[DFT-PBEsol] IrRuGeSi (Pmn2₁): V/N = 14.1 Å^3/atom
[MACE-MPA-0 (machine-learned potential)] barium strontium titanium oxide Ba₂SrTi₃O₉ (Cmmm): V/N = 12.8 Å^3/atom
[PET-OMAD-S (machine-learned potential)] magnesium gallium aluminum oxide MgGaAlO₄ (Imma), -1.5% (001) biaxial strain: V/N = 9.9 Å^3/atom
[DFT-PBEsol] YGaAlN3 (Amm2): V/N = 11.5 Å^3/atom
[DFT-PBEsol] TiNbCN (R3m): V/N = 10.2 Å^3/atom
[CHGNet 0.3.0 (machine-learned potential)] theta-alumina, +1.6% (001) biaxial strain: V/N = 9.9 Å^3/atom; vs experiment: unstrained Al2O3 (C2/m): volume 9.37 Å³/atom (diffraction)
[CHGNet 0.3.0 (machine-learned potential)] tungsten phosphide (I4₁md): V/N = 14.5 Å^3/atom; vs experiment: WP (Pnma): volume 14.39 Å³/atom (diffraction)
[PBE+D3(BJ)] InBNP (P3m1): V/N = 16.1 Å^3/atom